With HSE06 hybrid DFT, we obtain for Mg₂NbCu₃ (#123) a ΔEf of 0.0 eV atom⁻¹. With HSE06+D3(BJ), we obtain for Y₂S₂Se (#166) a calculated electronic band gap of 3.1 eV. With DFT (PBEsol), we obtain for RhAl₅ (#123) a cell volume per atom of 15 A^3/atom. With DFT (PBEsol), we obtain for HfZr2GeO8 (P2/m) a GH of 101.4 GPa, a Hill-averaged Young's modulus of 263.5 GPa, a Hill-averaged Poisson ratio of 0.299, a vL (polycrystal) of 7.336 km s⁻¹ and an aggregate shear-wave velocity VS of 3.930 km s⁻¹. With SevenNet-0 (machine-learned potential), we obtain for RhPtAl₂ (#65) (remark: doubtful: it relaxed to a cell whose proportions differ from the given one's by over 8%) a B0 of 192 GPa. Calculations on YAsO3 (R3m) with r2SCAN meta-GGA yield an electron band mass of 0.89 m₀. With DFT (PBEsol), we obtain for SrSnN2 (I-42d) an electron band mass of 0.22 m₀. Calculations on Y₂Pt₂Au (#71) with DFT (PBEsol) yield a ΔEf of -1.0 eV atom⁻¹. With PET-MAD-S 1.6 (machine-learned potential), we obtain for hafnium silicate (#141) (+1% isotropic strain within the (100) plane) a cell volume per atom of 11 A^3/atom. In the lab, unstrained HfSiO4 (I41/amd) shows a volume of 10.73 Å³/atom (diffraction). With PET-OMat-S (machine-learned potential), we obtain for half-Heusler TiPdGe a vL (polycrystal) of 5.414 km s⁻¹, an aggregate shear-wave velocity VS of 2.788 km s⁻¹ and a Debye temperature from elastic wave velocities of 357.1 K. With DFT (PBEsol), we obtain for YZr2Ni2 (I4/mmm) (remark: without LO-TO splitting) a highest Γ-point phonon frequency of 259 cm⁻¹. With DFT (PBEsol), we obtain for Ag₂Al₂Se₃Te (#5) an electron band mass of 0.12 m₀. With DFT (PBEsol), we obtain for RbLiMgSe2 (I-4m2) (remark: without LO-TO splitting) a highest Γ-point phonon frequency of 371 cm⁻¹. With SevenNet-l3i5 (machine-learned potential), we obtain for Au₂Ni₂SnSb (#107) an elastic tensor component C44 of 25.79 GPa, a Hill-averaged Poisson ratio of 0.385, a vL (polycrystal) of 3.598 km s⁻¹, an aggregate shear-wave velocity VS of 1.554 km s⁻¹ and a Debye temperature from elastic wave velocities of 199.7 K. Calculations on Nb₃Se₂Te₄ (#156) (P = 2 GPa) with BEEF-vdW yield an electronic DOS in a window of about ±0.2 eV centered on the Fermi energy of 1.086 states/eV per atom. Calculations on CaPtGa₆ (#123) with DFT (PBEsol) yield an elastic tensor component C33 of 122.6 GPa, an elastic tensor component C44 of 34.13 GPa, a Hill-averaged Poisson ratio of 0.329, a vL (polycrystal) of 4.017 km s⁻¹, an aggregate shear-wave velocity VS of 2.028 km s⁻¹ and a Debye temperature from elastic wave velocities of 255.3 K.